DFT results

formula  symmetry  system  expt.  method  remark  result
HfCoSi$_2$(001) surface  Cmcm  13.6 Å film  -  HSE  doubtful: it includes the strain energy of another functional's geometry  surface energy 1.8 J/m²
CaPtP  Pmc2$_1$  neutral vacant phosphorus site (site 2 of 2), 24-atom cell, from the pure elements  -  r2SCAN-L  doubtful: it includes the strain energy of another functional's geometry  formation energy 2.7 eV
TiTaWMo  F$\bar{4}$3m  neutral antisite titanium on the tungsten sublattice, 32-atom cell  -  GGA-PBEsol  -  density of states within about 0.4 eV of the Fermi level 1.180 states/eV per atom
CrIr(100) surface  Pmma  8.3 Å film  -  rMS-RPBEl  -  calculated band gap 0.0 eV
Nb2TeSe5  Pm  -  -  TM  doubtful: it includes the strain energy of another functional's geometry  formation energy -0.7 eV per atom
Cr2CoGe  F-43m  -  -  MS-PBEl  doubtful  density of states within about 0.4 eV of the Fermi level 0.630 states/eV per atom; spin polarisation near the Fermi level 92.86 %; largest spin moment on one atom 2.318 μB
MgTiTa$_2$O$_8$  C2  neutral vacant tantalum site (8-fold site), 48-atom cell, from the pure elements  -  LDA  doubtful: it includes the strain energy of another functional's geometry  formation energy 18.0 eV
FeIr3  Pm-3m  Pt substituting for Ir, 8.33% Pt  -  PBEsol+DMFT  -  largest lasting moment of a d shell in the paramagnet 1.048 μB; largest instantaneous moment of a d shell 2.129 μB
LaCoN3  C2/m  (010) surface, 4.0 Å film  -  HISS  -  calculated smallest direct gap 1.886 eV
Y8As3Te4Se  R-3m  neutral Y interstitial, 32-atom cell  -  GGA-PBEsol  -  density of states within about 0.4 eV of the Fermi level 0.468 states/eV per atom
GeSbTe$_3$  R$\bar{3}$  atomically thin sheet, 1 layer  -  HISS  -  calculated band gap 1.4 eV
MgCd$_2$Y$_3$Au$_2$Ag  Amm2  -  -  r²SCAN  -  mean distance from Cd to its 12 nearest neighbours 3.189 Å
Cu5P2  Ibam  (010) surface, 11.1 Å film  -  GGA-PBEsol  -  work function 4.6 eV
Pt$_4$Pd$_3$  Immm  neutral vacant palladium site (next to 2 Pd and 10 Pt), 35-atom cell  -  r²SCAN  -  mean outward shift of the defect site's first shell of neighbours -0.059 Å; largest shift of a host atom 0.112 Å
TaIr$_2$  I4$_1$/amd  -  -  GGA-PBEsol  -  density of states within about 0.4 eV of the Fermi level 0.507 states/eV per atom; shear modulus (Hill average) 158.1 GPa; Young's modulus (Hill average) 409.0 GPa; elastic constant C11 516.1 GPa; elastic constant C12 263.2 GPa; elastic constant C13 226.2 GPa
ZrMn6Ge6  P6/mmm  -  volume 14.27 Å³/atom (diffraction)  r²SCAN  -  volume 14 Å³ per atom